{"compound": "LiIn3", "space_group": "#221", "method": "r2SCAN+D3(BJ)-ATM", "electronic density of states near the Fermi level (within about 0.2 eV) [states/eV per atom]": 0.371}
{"compound": "HfZr2NbO8", "space_group": "#8", "method": "r²SCAN", "cell volume per atom [Å³/atom]": 13.9}
{"compound": "La2Ag2Ge3O10", "space_group": "#139", "method": "LDA", "remark": "doubtful", "m_h* (harmonic average over directions) [m_e]": 1.616}
{"compound": "ordered Cd0.5Hg0.5Se", "space_group": "#160", "method": "r²SCAN", "cell volume per atom [Å³/atom]": 29.3}
{"compound": "LaFeSi", "space_group": "#129", "system": "ε_[001] = -1.5%, uniaxial", "method": "GGA-PBEsol", "mean strain normal to the load axis [%]": 0.232}
{"compound": "ordered Mg0.5Zn0.5WO4", "space_group": "#3", "system": "(001) in-plane biaxial strain of +1%", "method": "r²SCAN", "m_e* [m_e]": 1.69}
{"compound": "PtCo5Pd2", "space_group": "#156", "method": "MACE-MPA-0 (machine-learned potential)", "remark": "without LO-TO splitting", "highest phonon wavenumber at q = 0 (without LO–TO splitting) [1/cm]": 250}
{"compound": "NiSi2", "space_group": "#225", "system": "ε_[001] = -1.5%, uniaxial", "method": "GGA-PBEsol", "electronic density of states near the Fermi level (within about 0.2 eV) [states/eV per atom]": 0.298, "mean magnitude of the group velocity on the Fermi surface [10⁵ m/s]": 6.569, "energy difference ΔE with respect to the unstrained lattice [meV/atom]": 0.693, "uniaxial stress σ (positive in tension) [GPa]": -1.333}
{"compound": "1T-HfS2", "space_group": "#164", "method": "PBE+D3(BJ)", "compression modulus [GPa]": 40, "measured": "bulk modulus = 31.9 GPa"}
{"compound": "NiCuAl2", "space_group": "P-6m2", "method": "PET-OMat-S (machine-learned potential)", "arithmetic mean of the Voigt and Reuss shear moduli [GPa]": 67.84, "isotropic Young's modulus in the Voigt–Reuss–Hill (VRH) scheme [GPa]": 171.9, "elastic stiffness c11 [GPa]": 180.1, "elastic stiffness c12 [GPa]": 84.65, "elastic stiffness c13 [GPa]": 78.76, "elastic stiffness c33 [GPa]": 278.0}
{"compound": "Ni2Sn", "space_group": "#194", "system": "P = 10 GPa", "method": "PET-OMat-S (machine-learned potential)", "cell volume per atom [Å³/atom]": 13.2}
{"compound": "SnSb2Te4", "system": "atomically thin sheet, ε_biax = +3% in plane", "method": "r²SCAN", "electron affinity (EA) [eV]": 4.67}
{"compound": "ordered MoS0.5Se1.5", "space_group": "#156", "method": "PBE0@PBE", "calculated lowest direct bandgap [eV]": 2.387}
{"compound": "Ge2ZrSnO6", "space_group": "#160", "system": "+2% (10-10) biaxial strain, out-of-plane dimension fixed", "method": "GGA-PBEsol", "energy difference ΔE with respect to the unstrained lattice [meV/atom]": 8.089, "half-trace of the in-plane stress tensor (compression negative) [GPa]": 4.745}
{"compound": "ordered Cd0.2Zn0.8Se", "space_group": "#119", "method": "GGA-PBE", "ΔE_f [eV/atom]": -0.63}
{"compound": "TiAs", "space_group": "#225", "method": "WC", "electronic density of states near the Fermi level (within about 0.2 eV) [states/eV per atom]": 0.803, "mean magnitude of the group velocity on the Fermi surface [10⁵ m/s]": 4.255}
{"compound": "CdGeSi2O7", "space_group": "#5", "method": "GGA-PBE", "ρ_calc [g cm⁻³]": 4.735, "mean distance to the closest neighbouring atom [Å]": 1.716, "unit-cell parameter a [Å]": 6.700, "cell length b [Å]": 8.241, "c-axis length [Å]": 4.587, "interaxial angle β in the conventional cell [°]": 102.0}
{"compound": "Na2TlIn", "space_group": "F-43m", "method": "GGA-PBE", "elastic stiffness c44 [GPa]": 14.67, "ν_VRH": 0.346}
{"compound": "ordered Ge0.375Si0.625", "space_group": "#8", "system": "ε_[100] = +2%, uniaxial", "method": "LDA", "remark": "doubtful: the gap is so narrow that the bands may be inverted", "m_e* [m_e]": 0.28}
{"compound": "ordered AlP0.5As0.5", "space_group": "#156", "system": "+3.6% (0001) biaxial strain, out-of-plane dimension fixed", "method": "PET-MAD-S 1.6 (machine-learned potential)", "energy difference ΔE with respect to the unstrained lattice [meV/atom]": 30.96, "half-trace of the in-plane stress tensor (compression negative) [GPa]": 5.907}
{"compound": "PtNi2Cu", "space_group": "#187", "method": "PET-OMat-S (machine-learned potential)", "ΔE_f [eV/atom]": 0.05}
{"compound": "NaScHf2O6", "space_group": "#121", "system": "P = 4 GPa", "method": "GLLB-SC", "calculated E_gap [eV]": 6.11}
{"compound": "Ba4HfO6", "space_group": "#167", "system": "(0001) in-plane biaxial strain of +0.5%", "method": "GGA-PBEsol", "calculated E_gap [eV]": 3.01}
{"compound": "wurtzite GaN", "system": "(0001) in-plane biaxial strain of +1%", "method": "Stillinger-Weber (force field)", "cell volume per atom [Å³/atom]": 11.6, "measured": "unstrained GaN (P63mc): volume = 11.52 Å³/atom (diffraction)"}